First-principles data

At the r2SCAN level, Ca₂Ir₂Sb in C2/c shows a number of electrons in occupied 5d states per Ir atom of 8.4, a band center ε_5d − E_F of occupied Ir states of -2.44 eV, a number of electrons in occupied 5s states per Sb atom of 1.7, a band center ε_5s − E_F of occupied Sb states of -10.24 eV, a number of electrons in occupied 5p states per Sb atom of 3.8 and a band center ε_5p − E_F of occupied Sb states of -3.97 eV.

At the r²SCAN+U level, Mg6ZnFeO8 in Cmmm shows a number of electrons in occupied 3d states per Zn atom of 9.9, a zinc 3d band centre (filled states only, valence band top at zero) of -5.94 eV, a number of electrons in occupied 3d states per Fe atom of 6.2, an iron 3d band centre (filled states only, valence band top at zero) of -3.40 eV, a number of electrons in occupied 2p states per O atom of 5.5 and an oxygen 2p band centre (filled states only, valence band top at zero) of -4.12 eV.

According to r2SCAN, Ca₂Pd₂Zn₁₅ in R3̄m has a worst-axis ρ_0λ of 22.0 ×10⁻¹⁶ Ω m².

According to r2SCAN, Ca₂Ni₃RhSi₄ in P4̄m2 has an average Bader volume of Ca of 12.2 Å³, an average Bader volume of Ni of 15.3 Å³, an average Bader volume of Rh of 20.2 Å³ and an average Bader volume of Si of 15.4 Å³.

According to r²SCAN+U, Sr₃CoNbO₇ in Cm has a hole effective mass along b of 0.52 m0 and a c-axis hole effective mass of 1.1 m0.

According to r2SCAN, La₂Zn₄Ge₃Si in P4̄m2 has a ⟨q_Bader⟩(La) of 1.53 e, a ⟨q_Bader⟩(Zn) of 0.03 e, a ⟨q_Bader⟩(Ge) of -0.84 e and a ⟨q_Bader⟩(Si) of -0.65 e.

At the HSE06 level, Ba3CeMgS6 in R-3c shows a calculated minimum vertical gap between the valence and conduction bands of 2.21 eV, a calculated electronic band gap E_g with SOC included of 2.07 eV and a calculated smallest same-k valence-to-conduction gap with SOC of 2.07 eV.

At the r2SCAN level, CaLaPd8B2 in P6/mmm shows an unscreened Drude plasma frequency ħω_p of 3.58 eV, a lowest of the three principal unscreened plasma energies of 2.56 eV, a lowest volume plasmon energy E_p of 20.65 eV, a negative of the ratio of the real to the imaginary part of the permittivity at 633 nm of 0.11, a solar absorptance α_s (opaque) of 41 % and a daylight transmittance of a 10 nm film of 23 %.

According to r²SCAN+rVV10 shifted to the HSE06 gap, KTlS4 in P1 has a principal refractive index at 589 nm (axis close to the bc-plane normal) of 2.32, an index of refraction at 28° to the b-axis for a wavelength of 589 nm of 2.67 and a refractive index n for 589 nm light polarised at 32° to the c axis of 3.07.

At the r2SCAN level, K₃AlO₃ in C2/m shows a zz component of the Al electric-field-gradient tensor in its principal axis system of 3.03 ×10²¹ V/m², a η_Q(Al) of 0.21, an absolute value of the nuclear quadrupole coupling constant of aluminum of 10.7 MHz and a maximum aluminum nuclear quadrupole resonance (NQR) frequency of 3.20 MHz.

At the r2SCAN level, Y₂Rh₅AlB₂ in P4/mbm shows a zz component of the B electric-field-gradient tensor in its principal axis system of -0.27 ×10²¹ V/m², a η_Q(B) of 0.60, an absolute value of the nuclear quadrupole coupling constant of boron of 0.268 MHz and a maximum boron nuclear quadrupole resonance (NQR) frequency of 0.142 MHz.

According to r2SCAN, ScNb6Sn6 in P6/mmm has a mean atomic volume of 21.2 Å³/atom.

At the r2SCAN level, NaLi₃MnH₆ in R3̄m shows an energy offset ΔE to the next same-spin valence band of 0.00 eV.

According to r²SCAN+U, Ba2FeTeO6 in I4/mmm has a nearest-neighbour bond length d(Te–O) of 1.93 angstrom, a nearest-neighbour bond length d(Fe–O) of 2.04 angstrom and a nearest-neighbour bond length d(Ba–O) of 2.88 angstrom.

At the r2SCAN level, ScPd₂Zn₉ in R3̄m shows a zz component of the Sc electric-field-gradient tensor in its principal axis system of 0.98 ×10²¹ V/m², a η_Q(Sc) of 0.00, an absolute value of the nuclear quadrupole coupling constant of scandium of 5.23 MHz, a maximum scandium nuclear quadrupole resonance (NQR) frequency of 1.12 MHz, a zz component of the Pd electric-field-gradient tensor in its principal axis system of 1.49 ×10²¹ V/m² and a η_Q(Pd) of 0.00.

According to r2SCAN, Nb₂Mo₈Ga in C2/m has a number of electrons in occupied 4p states per Ga atom of 2.3 and a band center ε_4p − E_F of occupied Ga states of -3.36 eV.

At the r²SCAN+rVV10 level, KPmSe2 in R-3m shows an energy spacing of the two uppermost valence bands of 0.00 eV.

According to r2SCAN, SrCaSn in Pnma has an electron effective mass m_n* (density of states) of 0.39 m0, an effective DOS N_c (T = 300 K) of 6e+18 cm⁻³, a ΔE to next CB of 0.61 eV, an effective mass of a hole (m*_h) of 0.57 m0, a m_dh* of 1.1 m0 and an effective density of states in the valence band at 300 K of 2.8e+19 cm⁻³.

According to r²SCAN+rVV10, Y6Bi2SbSe3 in C2/m has a band center ε_5s − E_F of occupied Sb states of -9.93 eV, a number of electrons in occupied 5p states per Sb atom of 3.9, a band center ε_5p − E_F of occupied Sb states of -2.99 eV, a number of electrons in occupied 4p states per Se atom of 4.6 and a band center ε_4p − E_F of occupied Se states of -5.11 eV.

According to r2SCAN, Sr₅TaN₅ in Pbcm has a c-axis hole effective mass of 2.1 m0, a hole effective mass along b of 26 m0 and an a-axis hole effective mass of 36 m0.

At the r²SCAN+U level, Pb3Mn5V2O16 in P-3m1 shows a mean atomic volume of 12.5 Å³/atom. As measured, Pb3Mn5V2O16 (P-3m1) has a volume of 12.65 Å³/atom (diffraction).

According to HSE06, KCeCuTe3 in Cmcm has a calculated bandgap of 1.16 eV.

At the r2SCAN level, Sc₂ZrSe in Cmcm shows a formation energy per atom of -0.86 eV atom⁻¹.

According to r2SCAN, Ag₆Zn₅In in Cmmm has an electronic DOS at the Fermi energy of 0.23 per eV per atom.

At the r2SCAN level, Sc₃ZnIn₃ in C2/m shows a Curie point T_c of 103 K, a mean-field ordering temperature of 274 K, a T_CW of 274 K and a width of the magnon spectrum of 311 meV.

At the r2SCAN level, BiTa₇O₁₉ in P6₃22 shows an electron effective mass m_n* (density of states) of 6.3 m0, an effective DOS N_c (T = 300 K) of 3.9e+20 cm⁻³, a ΔE to next CB of 0.00 eV, an effective mass of a hole (m*_h) of 2.6 m0, a m_dh* of 5.4 m0 and an effective density of states in the valence band at 300 K of 3.2e+20 cm⁻³.

According to r²SCAN+U+rVV10, C7H10CoN2O11 in P-1 has an effective density of states in the valence band at 300 K of 8.2e+20 cm⁻³, an energy offset ΔE to the next same-spin valence band of 0.20 eV and an energy separation between the spin-up and spin-down valence-band maxima of 0.11 eV.

At the r2SCAN level, PbFCl-type calcium hydride chloride shows a CBM effective mass of 0.67 m0.

At the r²SCAN shifted to the HSE06 gap level, Ti(AsO₄)F in C2/c shows a refractive index at 589 nm for light polarized at 58° to a of 1.82, a n_b(589 nm) of 2.02 and a refractive index n for 589 nm light polarised at 29° to the c axis of 2.03.

According to r2SCAN, Mg₂Co₂Sn in P4/mbm has an average Bader volume of Mg of 6.4 Å³, an average Bader volume of Co of 22.0 Å³ and an average Bader volume of Sn of 28.2 Å³.

According to r²SCAN shifted to the HSE06 gap, Na₃Sc₃GeO₈ in R3̄m has a zero-frequency electronic refractive index of 1.82, an ion-clamped dielectric constant of 3.30, an index of refraction at 589 nm of 1.85, a birefringence Δn at long wavelengths of 0.131, a birefringence value (Δn) at λ = 589 nm of 0.141 and an Abbe value of 40.

According to r²SCAN+rVV10, FrBaSbS4 in P21/m has a CBM effective mass of 0.76 m0.